Simulation summary

GeSi2 (space group No. 141), -1% strain applied along the [100] axis
functional: GLLB-SC
calculated direct gap Eg,dir: 0.776 eV

CaGe4O9 (space group No. 5), (010) plane strained biaxially by -0.5%
functional: r2SCAN
atomic volume: 12.1 A^3/atom

AuCuF6 (space group No. 148), +3% shear deformation between [0001] and [11-20]
functional: PET-MAD-S 1.6 (machine-learned potential)
ΔE vs. the undeformed cell: 1.186 meV atom⁻¹
shearing stress: 0.891 GPa

SnSe2 (space group No. 122), -1.5% strain applied along the [110] axis
functional: vdW-DF2
remark: doubtful: it relaxed to a cell whose proportions differ from the given one's by over 8%
atomic volume: 35.0 A^3/atom
experiment: unstrained SnSe2 (P-3m1): volume 25.74 Å³/atom (diffraction)

InB4NAs4 (space group No. 160)
functional: LDA
atomic volume: 13.7 A^3/atom

InAlSb2 (space group No. 25)
functional: r2SCAN
remark: without LO-TO splitting
highest optical phonon frequency at Γ: 323 cm-1

Mo3Ru (space group No. 123)
functional: OFR2
atomic volume: 15.0 A^3/atom

WCo2Ni (space group No. 139)
functional: SevenNet-0 (machine-learned potential)
atomic volume: 11.8 A^3/atom

Ti2TaN3 (space group I4/mmm)
functional: LDA
ΔHf: -1.92 eV per atom

SrCa2Ag2Zn (space group No. 12)
functional: HSE12
atomic volume: 27.8 A^3/atom

BeZnS2 (space group No. 115)
functional: TASK
conduction-band effective mass: 0.41 m_0

TaNiAl (space group No. 74), at the lattice parameters of TaAgAl
functional: r2SCAN
remark: without LO-TO splitting
highest optical phonon frequency at Γ: 437 cm-1

CsPbBr3 (space group R-3c), -3% biaxial strain in the (0001) plane
functional: PBEsol
calculated direct gap Eg,dir: 1.588 eV

GaAlB2N4 (space group No. 160)
functional: HSE06
calculated band gap: 4.01 eV

Na2HgGeSSe3 (space group No. 8)
functional: LDA
remark: doubtful: it includes the strain energy of another functional's geometry
ΔHf: -0.63 eV per atom

Sc4HfTiIn6 (space group I4/mmm), +2.25% biaxial strain in the (001) plane
functional: r2SCAN
remark: doubtful: two programs disagree under PBEsol
net magnetic moment μ: 0.27 μB per atom